Formula & Symmetry & observed & Method & Average volume per atom [Å³/atom] \\
\hline
U$_8$P$_3$S$_4$ & R$\bar{3}$m & - & r2SCAN & 23.7 \\
Sn3Br2Cl4 & Amm2 & - & r2SCAN+rVV10 & 27.8 \\
HgAlCrF$_5$ & Imma & - & r2SCAN+U & 16.8 \\
TlBaBiF$_6$ & P$\bar{6}$ & - & HSEsol & 16.1 \\
NaTa(BO3)2 & R-3 & - & r2SCAN & 10.9 \\
spinel CuCr$_2$S$_4$ & - & volume = 16.86 Å³/atom (diffraction) & r2SCAN & 17.0 \\
Sc$_2$TeO$_6$ & P4$_2$/mnm & - & PBE & 12.1 \\
Li$_5$CuSe$_3$ & I$\bar{4}$m2 & - & r2SCANh & 17.2 \\
Ba$_2$HfTiO$_6$ & Fm$\bar{3}$m & - & r2SCAN & 13.6 \\
Ag$_2$Ba$_3$O$_6$ & I4/mmm & - & r2SCAN & 16.8 \\
CsSrLuCl6 & P-31c & - & PBE & 38.8 \\
ReO$_2$Cl$_3$ & P$\bar{1}$ & - & r2SCAN+rVV10 & 21.3 \\
ZrB$_4$ & P4/mbm & - & r2SCAN & 9.4 \\
LiNbO3 & Ama2 & LiNbO3 (R3c): volume = 10.62 Å³/atom (diffraction) & r2SCAN & 24.9 \\
NaSCN & Pnma & volume = 19.36 Å³/atom (diffraction) & PBE & 20.0 \\
Ti$_3$CN & Imm2 & - & r2SCAN & 11.8 \\